Q: What does HSE06 give for V3CrW2 [Amm2]?
A: The DOS within ~0.4 eV of E_F is 0.734 states/eV per atom, the Γ-point frequency of the computational cell's topmost phonon branch is 324.9 cm⁻¹ and the mixing energy relative to V2W and Cr2W in the I4/mmm structure is -31.79 meV atom⁻¹.

Q: What does MS-PBEl give for ZrWGe2Si2 [P4mm]?
A: The volume is 15.6 Å³ per atom.

Task: estimate the r2SCAN result for Al2NP [P3m1] (-1% equibiaxial strain in (0001)).
Answer: volume 14.8 Å³ per atom

Q: What does PET-OMAD-S (machine-learned potential) give for Hf2Si [I4/mcm] (-1.2% equibiaxial strain in (001)) (remark: without LO-TO splitting)?
A: The maximum zone-center phonon frequency (no LO-TO splitting) is 341 cm⁻¹.

Task: estimate the r2SCAN result for Ti3Cu3SiGe2 [P-62m].
Answer: ΔH_f -0.48 eV per atom

Q: What does r²SCAN+D3(BJ) give for TlIn3H4S4 [P1] (remark: doubtful: the result may have an error that comes from the set-up or the analysis)?
A: The softest optical mode frequency at q = 0 (negative if unstable) is -49.78 cm⁻¹.

Task: estimate the r2SCAN result for Ti8ZnPt3 [C2/m].
Answer: calculated density 9.008 g/cm^3, avg. NN distance r_NN 2.723 angstrom, lattice constant a 8.834 angstrom, lattice parameter b 8.837 angstrom, c lattice constant 5.358 angstrom and β angle of the conventional unit cell 114.3 degrees

Task: estimate the r²SCAN+rVV10 result for Mo2STe3 [P-3m1] (-3% biaxial strain in the (0001) plane, other dimensions held).
Answer: softest optical mode frequency at q = 0 (negative if unstable) 17.93 cm⁻¹

Q: What does PET-OMAD-S (machine-learned potential) give for NbIr [P4/mmm] (ε_[100] = -1%, uniaxial)?
A: The volume is 15.5 Å³ per atom.
Experimentally, unstrained NbIr (P4/mmm) has a volume of 15.67 Å³/atom (diffraction).

Q: What does r2SCAN give for Cu2GaBS4 [I-4]?
A: The hole conductivity effective mass (directional harmonic mean) is 0.914 m0.

Task: estimate the TPSSh result for ordered Cd0.2Hg0.8S0.8Se0.2 [R3m].
Answer: calculated minimum vertical band gap 0.321 eV

Task: estimate the LDA result for ordered Ca2CdSb0.5As0.5Bi [Cm] (fixed Ca4Zn2SbAsBi2 cell) (remark: doubtful: the gap is so narrow that the bands may be crossed or inverted).
Answer: calculated minimum vertical band gap 0.226 eV

Q: What does MACE-MPA-0 (machine-learned potential) give for ordered Ga0.75Al0.25As0.5Sb0.5 [R3m] (ε_[1-100] = -2%, uniaxial)?
A: The volume is 26.5 Å³ per atom.

Q: What does HISS give for V2MoCr [Fm-3m] (ε_[110] = -0.75%, uniaxial)?
A: The calculated band-gap energy is 0.00 eV.

Q: What does PBEsol give for MoTi5N6 [P4/mmm]?
A: The second-order elastic constant C33 is 671.9 GPa, the second-order elastic constant C44 is 130.6 GPa, the ν (Hill average) is 0.263, the polycrystalline longitudinal elastic wave velocity v_l is 9.393 km s⁻¹, the polycrystalline shear wave velocity is 5.327 km s⁻¹ and the Debye temperature from elastic constants is 836.0 K.

Q: What does WC give for half-Heusler ScPdSb [F-43m]?
A: The volume is 20.8 Å³ per atom.